Calculated properties

At the PBEsol level, LaScO₃ (#194) ([0001] axis strained uniaxially by +3%) shows a lowest optical phonon at the zone centre (negative if imaginary) of 74.34 cm⁻¹ and a mean electronic relative permittivity of 4.477.
According to MACE-MPA-0 (machine-learned potential), Zr₂Ta₅C₇ (#12) ([001] axis strained uniaxially by -1.6%) has a volume of 11.5 Å³/atom.
According to LDA, Ti₂Pb₃C₃Sn₂ (#160) has a formation energy of 1.03 eV/atom.
According to PBEsol, tetrataenite (NiFe) (at 6 GPa) has a magnetic moment of 1.53 μB/atom. Experiment gives Fe0.5Ni0.5 (alloy, Fm-3m) at ambient pressure a saturation moment per atom of 1.56 μB (single crystal, 300 K, disordered, volume magnetization).
At the PBE level, Tb₂CoSi₂ (#12) shows a formation energy of -0.75 eV/atom.
According to r2SCAN+D3(BJ), zinc blende InP (#216) has a bulk modulus of 71 GPa. Experiment gives it a bulk modulus of 71 GPa (cubic).
At the PBEsol level, YZnPb (Imma) (remark: without LO-TO splitting) shows a highest zone-center phonon of 226 cm-1.
According to PBEsol, ordered CdS₀.₇₅Se₀.₂₅ (#6) (remark: without LO-TO splitting) has a highest zone-center phonon of 289 cm-1.
At the HSE06@PBE level, Lu₂GaAlO₆ (#12) shows a theoretical band gap of 5.76 eV.
At the PBEsol level, HgZnSeTe (P3m1) (+3% biaxial strain in the (11-20) plane, other dimensions held) shows a lowest optical phonon at the zone centre (negative if imaginary) of 31.98 cm⁻¹.
At the r2SCAN level, LuB₆ (#221) shows a bulk modulus of 182 GPa.
According to WC, Sc3In2GaN6 (P3m1) has a theoretical band gap of 0.64 eV.
According to PBE, Ba₂SrTi₃O₉ (#25) has a theoretical band gap of 1.80 eV.
At the PBEsol level, GaAl₂B₂As₅ (#44) ([100] axis strained uniaxially by -3%) shows a volume of 18.4 Å³/atom.
According to PET-MAD-S 1.6 (machine-learned potential), δ′-Ti₂N has a volume of 12.6 Å³/atom. When it is measured, the volume is 12.58 Å³/atom (diffraction).
At the PBE level, MnCoPd2 (Pmmm) (+1% uniaxial strain along [001], other dimensions held) shows a magnetic moment of 1.59 μB/atom.